Simulation summary

According to MACE-MPA-0 (machine-learned potential), Ta2CoAl3 (space group R-3m, rhombohedral) (at 5 GPa) has a volume of 14.4 Å³ per atom. At the DFT (PBEsol) level, ordered Ba0.5Ca0.5InN (space group Imma, orthorhombic) (on the lattice of BaSrIn2N2) shows a lowest optical phonon at the zone centre (negative if imaginary) of -103.4 cm⁻¹. When BN (F-43m) is measured, the volume is 5.91 Å³/atom (diffraction). At the rVV10 level, c-BN shows a volume of 6.0 Å³ per atom. According to r2SCAN meta-GGA, Ba2ScO3Cl (space group P4/nmm, tetragonal) (remark: without LO-TO splitting) has a top optical phonon of 623 cm⁻¹. According to HISS, SrSc2O4 (space group Ama2, orthorhombic) has a calculated band gap of 5.72 eV. According to HSE06 hybrid DFT, AgInGa4Te3SSe4 (space group Cm, monoclinic) has a density of 5.214 g/cm³, a mean distance to the nearest neighbour of 2.486 Å, a lattice constant a of 8.012 Å, a lattice constant b of 7.976 Å, a lattice constant c of 12.28 Å and a β of the conventional cell of 90.91 °. According to HSE06 hybrid DFT, Zr4AgCu (space group P4/mmm, tetragonal) has a lowest optical phonon at the zone centre (negative if imaginary) of 74.51 cm⁻¹. At the HSE06 hybrid DFT level, Mg3Cu2Tl (space group P4/mmm, tetragonal) shows a bulk modulus of 52 GPa. At the DFT (PBEsol) level, Ti2Au (space group I4/mmm, tetragonal) shows a bulk modulus of 150 GPa. According to r2SCAN meta-GGA, SrMg2N2 (space group P-3m1, trigonal) (-1% biaxial strain in the (0001) plane) has a lowest optical phonon at the zone centre (negative if imaginary) of 140.2 cm⁻¹, a mean lattice thermal conductivity at 300 K of 12.51 W/(m K), a lattice thermal conductivity across the c axis at 300 K of 14.26 W/(m K), a lattice thermal conductivity along the c axis at 300 K of 9.023 W/(m K) and a mean lattice thermal conductivity at 300 K with a single isotope of each element of 12.75 W/(m K). At the r2SCAN meta-GGA level, Rh2AlSi2 (space group P-3m1) (on the lattice of Ni2AlSi2) shows a mean distance to the nearest neighbour of 2.276 Å and a mean distance from the Rh site to its 8 nearest neighbours of 2.394 Å. According to r2SCAN meta-GGA, BaPdInSn (space group R3m) has a calculated band gap of 0.00 eV. At the DFT (PBEsol) level, ordered Mg0.5Zn0.5SiAs2 (space group I-4, tetragonal) shows a volume of 22.3 Å³ per atom. At the r2SCAN meta-GGA level, GdTi2Mn3 (space group P4/mmm) (remark: not the ground state; doubtful) shows a lowest optical phonon at the zone centre (negative if imaginary) of 55.35 cm⁻¹. At the HSE06 hybrid DFT level, ordered Sn0.75Ge0.25O2 (space group Pmmm, orthorhombic) shows a calculated smallest direct gap of 2.718 eV. According to WC, CsRbLi3I5 (space group Cm) has an energy of formation of -1.64 eV per atom.